Simulation summary

With PET-MAD-S 1.6 (machine-learned potential), we obtain for ZrSi5Ge6 in No. 156 (remark: without LO-TO splitting) a highest Γ-point phonon frequency of 405 cm⁻¹. With DFT (PBE), we obtain for BeZn3Hg3S7 in No. 160 (in the unit cell of BeCd3Hg3S7) a calculated direct gap Eg,dir of 0.208 eV. Calculations on Ca2TiSnO6 in No. 123 with DFT (PBEsol) yield an atomic volume of 12.2 Å3/atom. Calculations on HfZrO4 in No. 12 with MACE-MPA-0+D3(BJ) (machine-learned potential) yield an atomic volume of 11.0 Å3/atom. Calculations on RuRhAl2 in P4/mmm (-2% uniaxial strain along [110]) with MACE-MPA-0 (machine-learned potential) (remark: without LO-TO splitting) yield a highest Γ-point phonon frequency of 363 cm⁻¹. Calculations on CdAl2HfO6 in No. 164 ((0001) in-plane biaxial strain of -1.5%) with DFT (PBE) yield a lattice strain perpendicular to the (0001) planes of 1.567 %. Calculations on MgZnSe2 in No. 156 with GLLB-SC yield a hole effective mass (harmonic mean over directions) of 0.422 m0. Calculations on MoAl3 in No. 139 (+0.8% axial strain in the [110] direction) with DFT (PBEsol) yield an a of 3.791 Å, a c-axis lattice parameter of 8.295 Å, a calculated density of 4.929 g cm⁻³, an average nearest-neighbor distance of 2.670 Å, a shortest bond length from Mo to its first coordination sphere of 2.670 Å and a largest Mo–ligand distance in the first coordination shell of 2.809 Å. Calculations on Mg3P2 in No. 164 with PET-OMat-S (machine-learned potential) yield a polycrystalline shear modulus in the Voigt-Reuss-Hill approximation of 26.45 GPa, a Young's modulus (Voigt–Reuss–Hill average) of 69.42 GPa, an elastic stiffness coefficient c11 of 115.7 GPa, an elastic stiffness coefficient c12 of 51.95 GPa, an elastic stiffness coefficient c13 of 33.00 GPa and an elastic stiffness coefficient c33 of 95.14 GPa. Calculations on Ni2Cu3 in No. 12 ((001) in-plane biaxial strain of -2.4%) with DFT (PBE) yield an atomic volume of 11.2 Å3/atom. With DFT (PBEsol), we obtain for K5Cl4I in R-3m (at 4 GPa) a softest optical mode frequency at q = 0 (negative if unstable) of 52.89 cm⁻¹, an average ε∞ of 2.751, an orientationally averaged refractive index in the long-wavelength limit of 1.659 and an optical anisotropy Δn (ne − no) of -0.019. Calculations on Ga3AlSbPAs2 in No. 6 ((001) in-plane biaxial strain of -0.75%) with PBE0@PBE yield a calculated direct gap Eg,dir of 1.893 eV. Calculations on Al2NP in No. 187 with rev-vdW-DF2 yield an atomic volume of 20.4 Å3/atom. With hybrid DFT (HSE06), we obtain for an ultrathin sheet of SnSe2 an electron affinity χ of 5.02 eV. Calculations on Ge5Si2C3 in R3m (+2.4% shear strain between [0001] and [11-20]) with GFN1-xTB (tight binding) yield a D(E) averaged from about 0.2 eV below to about 0.2 eV above EF of 0.102 states/eV per atom, a ΔE vs. the undeformed cell of -2.479 meV atom⁻¹ and a shear stress component of -0.144 GPa. With DFT (PBEsol), we obtain for LaLuO3 in No. 167 (under an applied pressure of 4 GPa) a volumetric strain of -2.664 %. With MACE-MPA-0 (machine-learned potential), we obtain for WSiC2 in P63mc a polycrystalline shear modulus in the Voigt-Reuss-Hill approximation of 99.13 GPa, a Young's modulus (Voigt–Reuss–Hill average) of 253.5 GPa, an elastic stiffness coefficient c11 of 331.2 GPa, an elastic stiffness coefficient c12 of 92.55 GPa, an elastic stiffness coefficient c13 of 128.6 GPa and an elastic stiffness coefficient c33 of 362.7 GPa. With DFT (PBEsol), we obtain for CaCdHg6S8 in No. 111 (under an applied pressure of 8 GPa) an average electron effective mass of 0.07 m0. With DFT (PBEsol), we obtain for ZnMn3O7 in R-3 (+2% biaxial strain in the (0001) plane) an atomic volume of 10.8 Å3/atom. With DFT (PBE), we obtain for YIn3N4 in No. 65 ((100) in-plane biaxial strain of +1.5%) a largest N–ligand distance in the first coordination shell of 2.443 Å and a lattice strain perpendicular to the (100) planes of -0.939 %. Calculations on sulvanite-type Cu3TaSe4 (+1.6% axial strain in the [111] direction) with DFT (PBEsol) yield a static dielectric constant of 7.7. Calculations on ZnTe in F-43m (+1.5% biaxial strain in the (110) plane, other dimensions held) with WC yield a ΔE vs. the undeformed cell of 4.594 meV atom⁻¹ and a direction-averaged in-plane stress σip (positive for tension) of 1.605 GPa. Calculations on Sc4Ga3BN8 in No. 6 (under an applied pressure of 1.5 GPa) with GLLB-SC yield a calculated Eg of 3.40 eV. Calculations on Mn3Co3Sn2 in P-4m2 (-1.6% biaxial strain in the (001) plane) with DFT (PBEsol) yield a lattice strain perpendicular to the (001) planes of 1.803 %. With DFT (LDA), we obtain for gamma-MoC in No. 187 (ε = +1% along [0001], all other strain components zero) a D(E) averaged from about 0.2 eV below to about 0.2 eV above EF of 0.211 states/eV per atom, a mean Fermi velocity ⟨vF⟩ of 5.614 10⁵ m/s, a ΔE vs. the undeformed cell of 2.617 meV atom⁻¹ and a tension-positive uniaxial stress of 9.028 GPa. Calculations on Na2LiScF6 in No. 225 with DFT (PBEsol) (remark: without LO-TO splitting) yield a highest Γ-point phonon frequency of 561 cm⁻¹. With DFT (PBEsol), we obtain for MgCdTe2 in No. 123 (-1% axial strain in the [001] direction) (remark: without LO-TO splitting) a highest Γ-point phonon frequency of 180 cm⁻¹. Calculations on L12 MnNi3 in Pm-3m with PET-OMat-S (machine-learned potential) yield an atomic volume of 11.2 Å3/atom. In experiments on MnNi3 (Pm-3m), the volume is 11.60 Å³/atom (diffraction). With PBE+D3, we obtain for MgZnO2 in No. 156 an average electron effective mass of 0.27 m0. With r2SCAN0, we obtain for Y3TaO7 in Cmme a calculated direct gap Eg,dir of 4.540 eV. With MACE-MPA-0 (machine-learned potential), we obtain for RuPdGeSi in P4mm (remark: without LO-TO splitting) a highest Γ-point phonon frequency of 314 cm⁻¹. With PET-OMat-S+D3(BJ) (machine-learned potential), we obtain for Sn2S3Se in No. 156 ((0001) in-plane biaxial strain of -1%) a ΔE vs. the undeformed cell of 2.122 meV atom⁻¹ and a direction-averaged in-plane stress σip (positive for tension) of -1.486 GPa.